At the TASK level, trigonal Fr2SnH6 [P-3m1] shows a mean electron effective mass of 0.37 electron masses. According to r2SCAN, tetragonal TaNb5Ir2 [P-4m2] has a density of 12.54 g/cm³, a mean distance to the nearest neighbour of 2.646 Å, a lattice constant a of 5.139 Å, a lattice constant c of 5.165 Å and a mean distance from the Ta site to its 14 nearest neighbours of 2.988 Å. According to TPSS, α-HgS has a mean electron effective mass of 0.70 electron masses. Experimentally, HgS (β, F-43m) has an electron mass of 0.028 m_e. At the PET-OMat-S (machine-learned potential) level, VZnHgGa [Pmma] shows an energy relative to the Pmmm order of 16.71 meV/atom. According to r2SCAN, rhombohedral SrZnO2 [R-3m] (biaxially strained by -2% in the (10-10) plane) has a theoretical band gap of 2.7 eV. Experiment gives SrZnO2 (Pnma) a band gap of 3.95 eV (nanostructure, optical absorption edge). According to r2SCAN+D3(BJ)-ATM, triclinic ZrTa3Pt2Ge4 [P1] (P1 chemical order, 50% hetero-pairs) has a theoretical band gap of 0.0 eV. At the HSE06 level, orthorhombic Zn3STe2 [Imm2] (remark: doubtful) shows a hole mass (harmonic mean over directions) of 0.280 m_e. According to rev-vdW-DF2, trigonal W2ZrS2Se4 [P3m1] has a volume of 21 Å³ per atom. At the HSE06 level, tetragonal La2Pt4Al3Si [P-4m2] (remark: doubtful: it includes the strain energy of another functional's geometry) shows a formation energy of -1.3 eV per atom. At the r2SCAN level, tetragonal NbMn3Pd12 [P4/mmm] shows a density of states within about 0.4 eV of the Fermi level of 0.626 states/eV per atom, a spin polarisation near the Fermi level of -9.21 % and a largest spin moment on one atom of 4.182 μB. According to PET-MAD-S 1.6+D3(BJ) (machine-learned potential), trigonal CsKTeSe [P3m1] (-1.2% uniaxial deformation along [11-20]) has a volume of 43 Å³ per atom. At the MACE-MPA-0+D3(BJ) (machine-learned potential) level, monoclinic MgIn2SeSTe2 [Pc] shows a bulk modulus of 32 GPa. At the PBEsol level, monoclinic HfSnPtTe6 [Cm] shows a formation energy of -0.4 eV per atom. According to r2SCAN+D3(BJ), CF5NS2 [P-1] (+2% biaxial strain in the (100) plane, other dimensions held) has an energy relative to the unstrained cell of -0.426 meV/atom and a mean in-plane stress, positive in tension of 0.482 GPa. At the PET-OMat-S (machine-learned potential) level, monoclinic HfTi2Si3 [C2/c] shows a formation energy of -0.8 eV per atom. At the PET-OMAD-S (machine-learned potential) level, orthorhombic ZrW2C3 [Immm] shows a formation energy of -0.2 eV per atom. According to PBEsol, rhombohedral TiNb5Ge3 [R3] has a density of states within about 0.2 eV of the Fermi level of 0.541 states/eV per atom. At the PBEsol level, rhombohedral IrCo4Ni2 [R3m] (biaxially strained by -3% in the (0001) plane) shows a density of states within about 0.2 eV of the Fermi level of 1.174 states/eV per atom, a spin polarisation near the Fermi level of -40.80 %, a largest spin moment on one atom of 1.643 μB, an energy relative to the unstrained cell of 39.99 meV/atom and a mean in-plane stress, positive in tension of -20.23 GPa. According to PET-OMat-S (machine-learned potential), rhombohedral Ba4Pd4Li3CdZn4 [R3m] has a formation energy of -0.4 eV per atom. At the rVV10 level, triclinic C4H4AlI3N2 [P-1] (remark: without LO-TO splitting) shows a highest zone-center phonon frequency of 3115 cm⁻¹. At the r2SCAN level, triclinic Sr4PSbICl [P1] shows a hole mass (harmonic mean over directions) of 0.588 m_e and an energy relative to the P2/m order of 6.049 meV/atom. According to LDA, monoclinic Fe2As2O7 [P21/c] has a net magnetic moment of 0.7 μB per atom. At the PBEsol level, trigonal RbZnCoH6 [P312] shows a volume of 11 Å³ per atom. At the r2SCAN-L level, SrAuO2 [R-3m] shows a density of states within about 0.2 eV of the Fermi level of 1.594 states/eV per atom and a mean Fermi velocity of 1.268 10⁵ m/s. At the r2SCAN level, trigonal CsInBiH [P3m1] (biaxially strained by -2% in the (0001) plane) (remark: doubtful) shows a theoretical smallest direct gap of 0.328 eV. At the r2SCAN level, ZrTaGa4 [P6/mmm] shows a density of 9.149 g/cm³, a mean distance to the nearest neighbour of 2.681 Å, a lattice constant a of 4.438 Å, a lattice constant c of 5.864 Å and a mean distance from the Ta site to its 14 nearest neighbours of 2.909 Å. According to HSE06+D3, PbH3Br [Cmc21] (at 5 GPa) has a theoretical smallest direct gap of 3.951 eV and a hole mass (harmonic mean over directions) of 0.724 m_e. At the HSE06 level, monoclinic CoPb [C2/m] shows a theoretical band gap of 0.0 eV. According to PET-OMat-S (machine-learned potential), rhombohedral Sc3Co4Zn [R-3m] has a bulk modulus of 123 GPa. At the SevenNet-l3i5 (machine-learned potential) level, cubic CuNb [Pm-3m] shows an elastic constant C11 of 135.3 GPa, an elastic constant C12 of 161.0 GPa and an elastic constant C44 of 64.92 GPa. At the HSE03 level, trigonal CdHg2ZnS4 [P3m1] shows a theoretical smallest direct gap of 0.944 eV and a hole mass (harmonic mean over directions) of 0.294 m_e. At the HSE06 level, trigonal InSc2AlO5 [P3m1] shows a theoretical band gap of 0.0 eV.